First-principles data

| formula | symmetry | method | formation energy [eV per atom] | measured |
|---|---|---|---|---|
| KDy2CuO4 | P2/m | r²SCAN+U | -2.85 | - |
| Zr3SiC2 | P63/mmc | r²SCAN | -0.92 | - |
| NiPdSi2 | Pmc21 | r²SCAN | -0.48 | - |
| Be2AuAlO4 | P-3m1 | r²SCAN | -2.52 | - |
| CaMg3Al2Te7 | P1 | r²SCAN | -0.94 | - |
| Zn4ZrTi3N8 | Cm | r²SCANh | -1.06 | - |
| chromium trioxide | Pnma | r²SCAN+rVV10 | -1.62 | CrO3 (orthorhombic, Ama2): formation enthalpy -589.5 kJ/mol, or -1.527 eV/atom (298 K) |
| Zn2Ru5Te12 | Pmn21 | r²SCAN+rVV10 | -0.39 | - |
| α-niobium dioxide | - | r²SCAN+rVV10 | -2.83 | formation enthalpy -796.22 kJ/mol, or -2.7507 eV/atom (α, 298 K) |
| Lu2CrSbO7 | Imma | r²SCAN+U | -2.92 | - |
| HfSbTe | Immm | r²SCAN | -0.73 | - |
| MgNbB4 | Immm | r²SCAN | -0.51 | - |
| La2SnO | P4/nmm | r²SCAN+rVV10 | -2.12 | - |
| NaCuS | R3m | HSE06+D3 | -0.68 | - |
| LiBiS2 | R-3m | r²SCAN | -0.85 | - |
| Ta5Se2 | I4/mmm | optB86b-vdW | -0.40 | - |
| BiTh2Te3 | P-4m2 | r²SCAN+rVV10 | -1.15 | - |
| NaMnInF6 | P42nm | r²SCAN+U | -2.93 | - |
| Rb2PdP2 | Cmcm | r²SCAN+rVV10 | -0.62 | - |
| CsRb4SnP3 | C2/m | r²SCAN+rVV10 | -0.46 | - |
| MgSi16O32 | P2/m | r²SCAN | -2.91 | - |
| germanium selenide | Cmcm | rev-vdW-DF2 | -0.22 | GeSe (Pnma): formation enthalpy -50.3 kJ/mol (298.15 K, fluorine combustion calorimetry) |
| ScHf4Ir3Pt2Sn2Bi2Te | Imm2 | r²SCAN | -0.92 | - |
| NaMo3N4 | R3m | GGA-PBEsol | -0.62 | - |
| Na2Ga2SiP4 | P-421m | r²SCAN | -0.43 | - |
| CuAu-ordered copper aluminum diselenide | P-4m2 | r²SCAN+rVV10 | -0.73 | - |
| Sr2YbMgSi2O8 | P21/c | r²SCAN | -3.23 | - |
| LiPo4Te3 | P3121 | r²SCAN+rVV10 | -0.20 | - |
| cadmium diarsenide | Pna21 | r²SCAN | -0.14 | CdAs2 (I4122): formation enthalpy -23.4 kJ/mol (by electromotive force measurements) |
| Li8Cu16GaSi7 | Fm-3m | r²SCAN | -0.21 | - |
| LiHfO(AsO4) | Pnma | r²SCANh | -2.51 | - |
| Cd5SeS4 | R3m | r²SCAN+rVV10 | -0.77 | - |